Simulation summary

According to PBEsol, As5B6Sb (Pm) has a calculated minimum vertical band gap of 0.998 eV. According to PET-MAD-S 1.6+D3(BJ) (machine-learned potential), C6H2F4O2 (P21/c) (remark: without LO-TO splitting) has a highest-frequency Γ mode without LO–TO splitting of 3391 cm^-1. At the PET-OMat-S (machine-learned potential) level, Pb3Sn2Se2Te3 (C2/m) shows a Voigt–Reuss–Hill shear modulus of 19.31 GPa, an E_Hill of 50.07 GPa, a polycrystalline Poisson's ratio ν (Hill average) of 0.297, a polycrystalline P-wave velocity of 3.043 km/s, a vt (polycrystal) of 1.636 km/s and an elastic Debye temperature θD of 170.9 K. Measurements on Ni2SnTb2 (P4/mbm) find a = 7.326, c = 3.717 Å (single crystal, single-crystal X-ray diffraction). According to PBE, Ni2SnTb2 (P4/mbm) has a unit-cell edge length a of 7.384 Å and a lattice constant c of 3.678 Å.